DFT results

Li2BaSrSb2 (Pmn21) | hybrid DFT (HSE06) | calculated band gap 1.11 eV
MoS2 grown at 1100 °C (anion share 0.7) with Nb at a doping level of 10^20.7 cm⁻³ | HSE06 with charged-cell correction | acceptor level 0.167 eV
AcPtAlSi2 (I4mm) | the learned potential PET-MAD, at its own relaxed structure and not DFT's | volume in a learned potential, at its own relaxed structure 19.96 Å³ per atom | formation energy in a learned potential, at its own relaxed structures -0.739 eV per atom | energy above rivals in a learned potential, at its own relaxed structures 102 meV per atom
K2SnCl6 (R-3) | r²SCAN+rVV10 | volume 26.9 Å³ per atom [experimental value: K2SnCl6 (P4/mnc): volume = 27.61 Å³/atom (diffraction)]
CaTm4Pd2Pb (I4/mcm) | DFT (r2SCAN) | density 9.42 g/cm³ | energy above competing phases 81 meV/atom | states at Fermi level 0.99 per eV per atom
MgZn7C4O16 (Pm) | hybrid DFT (HSE06) | calculated band gap 5.15 eV
4e15 cm-3 doped 2H-AlGaN2 of thickness 20 µm | DFT (PBEsol) | energy above the binaries 7.9 meV per atom
tantalum monoarsenide (I41md) | DFT (r2SCAN) | formation energy -0.64 eV per atom
Rb3GaAs2 (Ibam) | DFT (r2SCAN) | formation energy -0.56 eV per atom
trithorium tetraphosphide (I-43d) | DFT (r2SCAN) | net magnetic moment 0.00 μB per atom
AgTe3 (P4/mmm) | r²SCAN+rVV10 | formation energy 0.01 eV per atom
TaS2I2 (P-1), (001) surface | r²SCAN+rVV10 | semilocal ionisation energy 5.24 eV | semilocal electron affinity 3.75 eV
Pd8P (Cmmm) | DFT (r2SCAN) | volume 14.9 Å³ per atom
Al2O2Te (Cmmm) | DFT (r2SCAN) | volume 24.8 Å³ per atom
Te–Ga defect in Si (thickness 1.9 µm, doping 2e14 cm⁻³) | VASP (PBE, full mesh) | first level above the valence edge 0.878 eV | last level's depth under the conduction edge 0.276 eV | log10 of the dark current -20.3 A/cm²
moly disilicide (Fddd) | DFT (r2SCAN) | density 6.33 g/cm³ | energy above competing phases 87 meV/atom | cohesive energy 5.37 eV/atom | states at Fermi level 0.11 per eV per atom [experimental value: MoSi2 (C11, tetragonal, I4/mmm): density = 6.24 g/cm³ (X-ray)]